Computed values

[DFT-HSE06] GeO2 (Pna21) (remark: without LO-TO splitting): highest optical phonon frequency at Γ = 978 cm-1 [lab value: GeO2 (rutile-type, P42/mnm): highest zone-centre phonon 873 cm⁻¹ (300 K, micro-Raman spectroscopy)]
[DFT-r2SCAN] KAg2BiCl6 (No. 148) (remark: doubtful): direction-averaged hole mass m_h (harmonic mean) = 4.043 m0
[DFT-r2SCAN] Al2Cu2S2TeSe (No. 8): average electron effective mass = 0.40 m0
[DFT-PBEsol] Sr2Sc3InO8 (No. 8): calculated electronic band gap = 3.0 eV
[DFT-PBEsol] Sc3AuO6 (No. 2): volume = 11 Å³ per atom
[DFT-r2SCAN] MgLa2SiO6 (No. 148), on the lattice of MgY2SiO6: average nearest-neighbour interatomic distance = 1.931 angstrom, ⟨d_NN⟩ (La site, 3-fold coordination) = 2.512 angstrom
[rMS-RPBEl] NaKSeS (No. 156): calculated electronic band gap = 1.1 eV
[SOGGA11] B2PAs (P-4m2), at 12 GPa: calculated electronic band gap = 0.7 eV